beta-ZrMo$_{2}$O$_{8}$, -2.25% [001] uniaxial strain, lateral dimensions fixed | PBEsol (remark: without LO-TO splitting) | highest Γ-point phonon frequency 1004 1/cm
Ta$_{4}$Cr (space group R$\bar{3}$m, no. 166) | PET-OMAD-S (machine-learned potential) (remark: without LO-TO splitting) | highest Γ-point phonon frequency 230 1/cm
2H-MoTe2 (space group P63/mmc), +2% uniaxial strain along [11-20] | rev-vdW-DF2 (remark: without LO-TO splitting) | highest Γ-point phonon frequency 282 1/cm [measured: unstrained MoTe2 (P63/mmc): highest zone-centre phonon 290 cm⁻¹ (micro-Raman)]
Co$_{2}$PdPt$_{5}$ (space group I4/mmm, no. 139) | EAM (force field) (remark: without LO-TO splitting) | highest Γ-point phonon frequency 229 1/cm
Ta5Au (space group C2/m) | HSE06 (remark: without LO-TO splitting) | highest Γ-point phonon frequency 185 1/cm
CaZrIr2 (space group P4/mmm), -1.5% biaxial strain in the (001) plane | MACE-MPA-0 (machine-learned potential) (remark: without LO-TO splitting) | highest Γ-point phonon frequency 231 1/cm
Ta$_{2}$CuAl (space group I4/mmm, no. 139) | PET-OMAD-S (machine-learned potential) (remark: without LO-TO splitting) | highest Γ-point phonon frequency 441 1/cm
ScAlRh$_{2}$ (space group Fm$\bar{3}$m, no. 225) | SevenNet-l3i5 (machine-learned potential) (remark: without LO-TO splitting) | highest Γ-point phonon frequency 270 1/cm
SbRuF$_{6}$ (space group R$\bar{3}$, no. 148) | PET-OMat-S (machine-learned potential) (remark: without LO-TO splitting) | highest Γ-point phonon frequency 535 1/cm
ordered InSe$_{0.75}$S$_{0.25}$ (space group R3m, no. 160), P = 2 GPa | PET-MAD-S 1.6+D3(BJ) (machine-learned potential) (remark: without LO-TO splitting) | highest Γ-point phonon frequency 287 1/cm
Ti4STe7 (space group P3m1), on the lattice of Mo4STe7 | rVV10 (remark: without LO-TO splitting) | highest Γ-point phonon frequency 347 1/cm
ordered Hg$_{0.5}$Cd$_{0.5}$S (space group Cm, no. 8) | Stillinger-Weber (force field) (remark: without LO-TO splitting) | highest Γ-point phonon frequency 370 1/cm
CaIrPtO$_{6}$ (space group P312, no. 149) | r²SCAN (remark: without LO-TO splitting) | highest Γ-point phonon frequency 687 1/cm
MgTi2Mo (space group P4/mmm) | r²SCAN (remark: without LO-TO splitting) | highest Γ-point phonon frequency 294 1/cm
FeSi (space group Pm-3m), +2% biaxial strain in the (110) plane | PBEsol (remark: without LO-TO splitting) | highest Γ-point phonon frequency 348 1/cm [measured: unstrained FeSi (cubic, P213): highest zone-centre phonon 466 cm⁻¹ (single crystal, 20 K, infrared reflectivity with Kramers-Kronig analysis)]
ordered Mg$_{0.5}$Hg$_{0.5}$O (space group R$\bar{3}$m, no. 166), uniaxial strain ∥ [1$\bar{1}$00]: +1% | r²SCAN (remark: without LO-TO splitting) | highest Γ-point phonon frequency 678 1/cm
BaSrHgSb2 (space group Cmc21) | PBEsol (remark: without LO-TO splitting) | highest Γ-point phonon frequency 151 1/cm
1T-ZrTe$_{2}$ (space group P$\bar{3}$m1, no. 164), +3% [11$\bar{2}$0] uniaxial strain, lateral dimensions fixed | rVV10 (remark: without LO-TO splitting) | highest Γ-point phonon frequency 197 1/cm
ZrSeS$_{4}$ (space group P2/m, no. 10) | optB88-vdW (remark: without LO-TO splitting) | highest Γ-point phonon frequency 323 1/cm
ordered Hf$_{0.75}$Ti$_{0.25}$O$_{2}$ (space group C2/m, no. 12), -0.8% (001) biaxial strain | r²SCAN+D3(BJ) (remark: without LO-TO splitting) | highest Γ-point phonon frequency 818 1/cm
Au$_{2}$WS$_{4}$ (space group I$\bar{4}$2m, no. 121), in the Ag$_{2}$WS$_{4}$ lattice | LDA (remark: without LO-TO splitting) | highest Γ-point phonon frequency 437 1/cm
Mg$_{6}$SnPbNF (space group F$\bar{4}$3m, no. 216) | LDA (remark: without LO-TO splitting) | highest Γ-point phonon frequency 505 1/cm
NiSn (space group P6$_{3}$/mmc, no. 194), uniaxial strain ∥ [0001]: +1.5% | r²SCAN (remark: without LO-TO splitting) | highest Γ-point phonon frequency 245 1/cm
TiO2(B) (space group C2/m), -0.5% uniaxial strain along [010] | r²SCAN (remark: without LO-TO splitting) | highest Γ-point phonon frequency 852 1/cm [measured: TiO2 (C2/m): highest zone-centre phonon 857 cm⁻¹ (nanostructure, Raman spectroscopy)]
Mg2OS (space group Pmmn), at 6 GPa | r²SCAN (remark: without LO-TO splitting) | highest Γ-point phonon frequency 666 1/cm
Ti$_{6}$In$_{2}$O (space group Fm$\bar{3}$m, no. 225) | PBEsol (remark: without LO-TO splitting) | highest Γ-point phonon frequency 436 1/cm
HgTlGaSnBr4 (space group Cm) | PBEsol (remark: without LO-TO splitting) | highest Γ-point phonon frequency 132 1/cm
HfZrGe$_{2}$O$_{8}$ (space group I$\bar{4}$, no. 82) | PBEsol (remark: without LO-TO splitting) | highest Γ-point phonon frequency 768 1/cm
CaCdGe (space group P4/nmm, no. 129) | PET-OMat-S (machine-learned potential) (remark: without LO-TO splitting) | highest Γ-point phonon frequency 172 1/cm
Ag5Al (space group P4/mmm), at 6 GPa | PET-MAD-S 1.6 (machine-learned potential) (remark: without LO-TO splitting) | highest Γ-point phonon frequency 280 1/cm
TiRh$_{2}$Li (space group P4/mmm, no. 123) | PET-MAD-S 1.6 (machine-learned potential) (remark: without LO-TO splitting) | highest Γ-point phonon frequency 478 1/cm
NbPt3 (space group Pm-3m) | optPBE-vdW (remark: without LO-TO splitting) | highest Γ-point phonon frequency 158 1/cm